- CaNiN (space group #131): SevenNet-l3i5 (machine-learned potential) cell volume per atom 14.9 Å^3/atom [measured: volume 14.98 Å³/atom (diffraction)]
- Y4Ga2O (space group I4/mmm): DFT-LDA cell volume per atom 21.6 Å^3/atom
- Ta2NbWS6 (space group #146): DFT (r2SCAN) cell volume per atom 17.7 Å^3/atom
- VNbO4 (space group Cmm2): hybrid DFT (HSE06) cell volume per atom 11.1 Å^3/atom
- Pd5Sn (space group #155): DFT (r2SCAN) cell volume per atom 15.6 Å^3/atom
- AlBN2 (space group #6), -1% uniaxial deformation along [100]: DFT-LDA (remark: doubtful: it relaxed to a cell whose proportions differ from the given one's by over 8%) cell volume per atom 8.6 Å^3/atom
- Ca3AuN (space group #221), +1.2% uniaxial deformation along [001]: optB88-vdW cell volume per atom 22.2 Å^3/atom [measured: unstrained Ca3AuN (Pm-3m): volume 22.42 Å³/atom (diffraction)]
- Al3BN2P2 (space group #115): DFT (r2SCAN) cell volume per atom 12.8 Å^3/atom
- ordered W0.75Mo0.25S0.5Se1.5 (space group #25): GFN1-xTB (tight binding) (remark: doubtful: it relaxed to a cell whose proportions differ from the given one's by over 8%) cell volume per atom 18.5 Å^3/atom
- ZrPbS3Se (space group #36): rVV10 cell volume per atom 25.6 Å^3/atom
- tilasite (CaMgAsO4F), under 8 GPa pressure: hybrid DFT (HSE06) cell volume per atom 11.4 Å^3/atom [measured: CaMgAsO4F (C2/c) at ambient pressure: volume 12.11 Å³/atom (diffraction)]
- Pb2SeTe (space group R3m): r2SCAN+rVV10 cell volume per atom 40.3 Å^3/atom
- V2O5 (space group #2), -2% uniaxial deformation along [100]: PET-OMat-S+D3(BJ) (machine-learned potential) cell volume per atom 13.0 Å^3/atom [measured: unstrained V2O5 (Pmmn): volume 12.65 Å³/atom (diffraction)]
- CaZnGa2Si (space group Imm2): DFT (PBEsol) cell volume per atom 18.6 Å^3/atom
- LaPt3B (space group #221): PET-OMAD-S (machine-learned potential) cell volume per atom 16.9 Å^3/atom
- V3Au (space group Cmmm): DFT (PBEsol) cell volume per atom 14.0 Å^3/atom [measured: V3Au (Pm-3m): volume 15.57 Å³/atom (diffraction)]